Calculated properties

We ran LDA on AlGa₅P₃As₃ (Cm) and found that its calculated smallest direct gap is 0.884 eV.
We ran PBE on CsHSO4 (P21/c) (-0.5% biaxial strain in the (100) plane) and found that its calculated smallest direct gap is 5.410 eV.
When ordered Ba₀.₅Sr₀.₅HfO₃ (P4/mmm) is calculated with PW91, the calculated smallest direct gap is 3.890 eV.
When 19H-SiC (+2.25% equibiaxial strain in (112̄0), other strain components zero) is calculated with PBEsol, the calculated smallest direct gap is 2.876 eV. Experimentally, unstrained SiC (cubic, F-43m) has a smallest direct gap of 6.0 eV (300 K).
We ran mBJ on orthorhombic MgGeN2 (Pna21) (+0.75% uniaxial strain along [001]) and found that its calculated smallest direct gap is 4.312 eV. As measured, MgGeN2 (Pna21) has a band gap of 4.28 eV (film, optical transmittance).
We ran HSE06 on ordered PbHf₀.₅Ti₀.₅O₃ (Imm2) and found that its calculated smallest direct gap is 4.272 eV.
We ran HSE06@PBE on ordered Cd₀.₅Zn₀.₅S (R3m) (shear strain of +2.25% between the [112̄0] and [11̄00] directions) and found that its calculated smallest direct gap is 2.166 eV.
We ran PBEsol on TaScO₄ (Cmmm) and found that its calculated smallest direct gap is 2.542 eV.
When BaPO₂I (Cmcm) is calculated with HSE06, the calculated smallest direct gap is 3.126 eV.
When a two-dimensional crystal of ordered SnS₀.₅Se₁.₅ is calculated with HSEsol, the calculated smallest direct gap is 1.567 eV.
We ran vdW-DF2 on AlInScN₃ (C2/m) and found that its calculated smallest direct gap is 1.716 eV.
We ran HSE06 on wurtzite GaAs (P63mc) and found that its calculated smallest direct gap is 1.406 eV. As measured, GaAs (F-43m) has a band gap of 1.42 eV (300 K, bulk).